DFT results

When Ca2GeTe4 [P21/m] is calculated with PET-OMat-S (machine-learned potential), the lowest optical phonon at the zone centre (negative if imaginary) is -51.81 cm⁻¹.
When TiMnPt2 [P4/mmm] is calculated with PBEsol, the lowest optical phonon at the zone centre (negative if imaginary) is 93.21 cm⁻¹.
When Zr3Rh2Cu [P4/mmm] is calculated with SevenNet-0 (machine-learned potential), the lowest optical phonon at the zone centre (negative if imaginary) is 39.75 cm⁻¹.
When CrFe2Pd [Fm-3m] is calculated with PET-OMat-S (machine-learned potential) (remark: not the ground state), the lowest optical phonon at the zone centre (negative if imaginary) is 117.9 cm⁻¹.
When Ga3AsTe3 [R3m] is calculated with PET-OMAD-S (machine-learned potential), the lowest optical phonon at the zone centre (negative if imaginary) is -35.91 cm⁻¹.
We ran PET-OMat-S (machine-learned potential) on Ti6PdSe2 [P-62m] and found that its lowest optical phonon at the zone centre (negative if imaginary) is 105.0 cm⁻¹.
When rosiaite (PbSb2O6) is calculated with PBEsol, the lowest optical phonon at the zone centre (negative if imaginary) is 76.00 cm⁻¹, the mean electronic relative permittivity is 4.515 and the long-wavelength refractive index (mean over directions) is 2.125. When it is measured, the refractive index is 2.092 (at 589 nm, in the basal plane, immersion in Cargille liquids).
When Rb2Sb2TeSe3 [P1] is calculated with MACE-MPA-0 (machine-learned potential), the lowest optical phonon at the zone centre (negative if imaginary) is 23.70 cm⁻¹.
When SrMgPd2Zn [I-4m2] is calculated with PBEsol, the lowest optical phonon at the zone centre (negative if imaginary) is 91.72 cm⁻¹.
We ran PET-OMAD-S+D3(BJ) (machine-learned potential) on ordered Al0.8Ga0.2N [I-4m2] and found that its lowest optical phonon at the zone centre (negative if imaginary) is 156.2 cm⁻¹.
We ran PBEsol on Ca2CuGa3Al4 [P-4m2] and found that its lowest optical phonon at the zone centre (negative if imaginary) is 37.12 cm⁻¹.
We ran PET-OMAD-S+D3(BJ) (machine-learned potential) on C3H9ISn [P2_1/m] (at 1.5 GPa) and found that its lowest optical phonon at the zone centre (negative if imaginary) is -145.5 cm⁻¹.
When Mo2B [P-31m] is calculated with SevenNet-l3i5 (machine-learned potential), the lowest optical phonon at the zone centre (negative if imaginary) is 128.0 cm⁻¹.
When ZrMnNi6 [P4/mmm] is calculated with PBEsol, the lowest optical phonon at the zone centre (negative if imaginary) is 136.7 cm⁻¹.
When Mg4Co [Ibam] is calculated with PET-OMat-S (machine-learned potential), the lowest optical phonon at the zone centre (negative if imaginary) is 58.89 cm⁻¹.
We ran EAM (force field) on Cu5Ni3 [Cmmm] and found that its lowest optical phonon at the zone centre (negative if imaginary) is 118.0 cm⁻¹.
We ran SevenNet-0 (machine-learned potential) on Pb5HgS4Se2 [P-6m2] and found that its lowest optical phonon at the zone centre (negative if imaginary) is 12.43 cm⁻¹.
We ran HSE06+D3(BJ) on C15H10O2 [P-1] (at 2 GPa) and found that its lowest optical phonon at the zone centre (negative if imaginary) is 42.96 cm⁻¹.
We ran PET-OMAD-S+D3(BJ) (machine-learned potential) on BiPTe3 [R3m] and found that its lowest optical phonon at the zone centre (negative if imaginary) is 60.39 cm⁻¹.
When MnCo2Pb [Fm-3m] is calculated with PBEsol, the lowest optical phonon at the zone centre (negative if imaginary) is 181.1 cm⁻¹.
We ran LDA+SOC on AuBe5-type UNi5 and found that its lowest optical phonon at the zone centre (negative if imaginary) is 88.77 cm⁻¹.
When Ni2Ir4GaAl [P4/mmm] is calculated with MACE-MPA-0 (machine-learned potential), the lowest optical phonon at the zone centre (negative if imaginary) is 27.49 cm⁻¹.
When Ga5BP4Sb2 [P3m1] is calculated with PET-OMAD-S (machine-learned potential), the lowest optical phonon at the zone centre (negative if imaginary) is 35.63 cm⁻¹.
We ran PBEsol on HfFe2Ge [Fm-3m] and found that its lowest optical phonon at the zone centre (negative if imaginary) is 197.2 cm⁻¹.